Calculated properties

At the DFT-PBEsol level, Li₄Ta₃NbO₁₂ (lithium tantalum niobium oxide) (R3, no. 146) shows a crystallographic density Dx of 6.769 g/cc, a ⟨dNN⟩ of 1.937 angstrom, a length of lattice vector a of 5.136 angstrom, a cell length c of 27.55 angstrom, a mean Ta–neighbor distance (6 nearest neighbors) of 1.991 angstrom and a mean Nb–neighbor distance (6 nearest neighbors) of 1.990 angstrom.

According to HSE06@PBE, Li₂TaNbO₆ (lithium tantalum niobium oxide) (R3, no. 146) has a computed electronic band gap of 5.46 eV.

At the hybrid DFT (HSE06) level, a zinc germanium nitride(11-20) slab (R3m, no. 160) (slab thickness = 8.1 Å) shows a computed electronic band gap of 1.26 eV. Experimentally, bulk ZnGeN2 (Pna21) has a band gap of 3.42 eV (powder).

At the SevenNet-l3i5 (machine-learned potential) level, a molybdenum phosphide(11-20) slab (P-6m2, no. 187) (slab thickness = 8.1 Å) shows a surface energy γ of 1.72 J m-2.

At the DFT-PBE level, the neutral Vac_Nb defect in ZrNbCN (P4/mmm, no. 123) (relative to the pure elements, supercell of 32 atoms) shows a formation energy of 2.75 eV.

According to DFT-PBE, an intermetallic CoPt₂Ni(110) slab (Pmmm, no. 47) (slab thickness = 4.3 Å) has a work function φ of 5.27 eV.

At the PET-MAD-S 1.6 (machine-learned potential) level, a chromium gallium carbide MAX phase(11-20) slab (P6₃/mmc, no. 194) (slab thickness = 4.3 Å) shows a surface energy γ of 2.47 J m-2.

According to rSCAN, an alpha-RbC₂N₃(010) slab (slab thickness = 9.8 Å) has a conduction band minimum below the vacuum level of 1.63 eV.